DFT results

formula & space group & method & result & experiment \\
\hline
La₃Nb₂N₆ & I4/mmm & r2SCAN & elastic constant (C11) 273 GPa; elastic constant (C12) 140 GPa; elastic constant (C13) 98.7 GPa; elastic constant (C33) 268 GPa; elastic constant (C44) 71.1 GPa; elastic constant (C66) 127 GPa & - \\
EuPtSn & Pnma & r2SCAN & elastic constant (C11) 123 GPa; elastic constant (C12) 49.5 GPa; elastic constant (C13) 65.7 GPa; elastic constant (C22) 149 GPa; elastic constant (C23) 82.8 GPa; elastic constant (C33) 136 GPa & - \\
Y₃ZrSb₄ & Cmmm & r2SCAN+rVV10 & elastic constant (C11) 130 GPa; elastic constant (C12) 19.7 GPa; elastic constant (C13) 71.9 GPa; elastic constant (C22) 182 GPa; elastic constant (C23) 19.3 GPa; elastic constant (C33) 130 GPa & - \\
Si2NCl5 & P21/c & r2SCAN+rVV10 & elastic constant (C46) 0.8 GPa & - \\
potassium fluoride & Fm-3m & r2SCAN & elastic constant (C11) 77.4 GPa; elastic constant (C12) 14.4 GPa; elastic constant (C44) 12.3 GPa & C11 = 65.6 GPa (NaCl structure, single crystal, 298 K, adiabatic, ultrasonic), C12 = 14.6 GPa (single crystal, 300 K), C44 = 12.3 GPa (at room temperature, on a single crystal) \\
MoPd6Cu & P4/mmm & r2SCAN & elastic constant (C11) 321 GPa; elastic constant (C12) 106 GPa; elastic constant (C13) 168 GPa; elastic constant (C33) 277 GPa; elastic constant (C44) 122 GPa; elastic constant (C66) 36.5 GPa & - \\
Zr₂AuGa & P4/mmm & r2SCAN & elastic constant (C11) 130 GPa; elastic constant (C12) 129 GPa; elastic constant (C13) 109 GPa; elastic constant (C33) 191 GPa; elastic constant (C44) 82.4 GPa; elastic constant (C66) 37.7 GPa & - \\
MgIr₂Sn₂ & P-3m1 & r2SCAN & elastic constant (C11) 204 GPa; elastic constant (C12) 98.1 GPa; elastic constant (C13) 95.7 GPa; elastic constant (C33) 290 GPa; elastic constant (C44) 57.2 GPa; elastic constant (C14) -3.6 GPa & - \\
Ta₄Cu₃ & P6/mmm & r2SCAN & elastic constant (C11) 335 GPa; elastic constant (C12) 152 GPa; elastic constant (C13) 108 GPa; elastic constant (C33) 400 GPa; elastic constant (C44) 80.3 GPa & - \\
ZnZr6N3 & P21/m & r2SCAN & elastic constant (C46) -1.4 GPa & - \\
Sc₄PtGa₃ & Pmm2 & r2SCAN & elastic constant (C44) 65.7 GPa; elastic constant (C55) 34.2 GPa; elastic constant (C66) 93.3 GPa & - \\
Hg₂SiS₄ & I-42m & r2SCAN+rVV10 & elastic constant (C11) 48.6 GPa; elastic constant (C12) 28.2 GPa; elastic constant (C13) 36.6 GPa; elastic constant (C33) 54.3 GPa; elastic constant (C44) 22.1 GPa; elastic constant (C66) 14.6 GPa & - \\